Calculated properties

[PBE] TaNbSe5 [Imma]: computed VBM–CBM gap = 0.00 eV
[r2SCAN] hexagonal Mo5Si3, [0001] axis strained uniaxially by -1%: computed VBM–CBM gap = 0.00 eV; vs expt.: unstrained Mo5Si3 (I4/mcm): band gap = 0 eV (metallic, no gap)
[PBE] Ba2RuPbO6 [P4/mmm]: computed VBM–CBM gap = 0.00 eV
[LDA] CoGe [P63/mmc]: computed VBM–CBM gap = 0.00 eV; vs expt.: CoGe (P213): band gap = 0 eV (metallic, no gap)
[LDA] Ca3ZrCAs2 [P-6m2]: computed VBM–CBM gap = 0.00 eV
[PBE] Pb4S2TeSe [Pm]: computed VBM–CBM gap = 0.55 eV
[WC] Ge2Ga2S5 [P-3m1]: computed VBM–CBM gap = 0.00 eV
[HSE06] LiCuO [I4/mmm]: computed VBM–CBM gap = 2.40 eV
[HSE03] WTe2, freestanding sheet: computed VBM–CBM gap = 1.35 eV
[r2SCAN+rVV10] NbWSSe3 [P3m1], (0001) plane strained biaxially by +2%, remaining dimensions unchanged: computed VBM–CBM gap = 0.00 eV
[PBEsol] ScSnSe2I [I-4m2], [001] axis strained uniaxially by +1%: computed VBM–CBM gap = 0.67 eV
[LDA] In12P6BiSb4As [Cm]: computed VBM–CBM gap = 0.00 eV